Simulation summary

[MACE-MPA-0 (machine-learned potential)] cubic Nb-Rh compound NbRh2 [Fd-3m]: Hill shear modulus = 88.13 GPa, Hill-averaged Young's modulus = 231.8 GPa, c11 = 290.3 GPa, c12 = 168.0 GPa, c44 = 112.6 GPa, polycrystalline Poisson's ratio ν (Hill average) = 0.315
[PET-OMAD-S (machine-learned potential)] orthorhombic ordered SiSe1.5S0.5 [Fmm2]: cell volume per atom = 19 Å³ per atom
[MACE-MPA-0 (machine-learned potential)] orthorhombic InB3Sb2As2 [Amm2]: elastic Debye temperature θD = 247.4 K
[HSE06] L12 Ni3Sn [Pm-3m]: cell volume per atom = 12 Å³ per atom [lab value: volume 13.03 Å³/atom (diffraction)]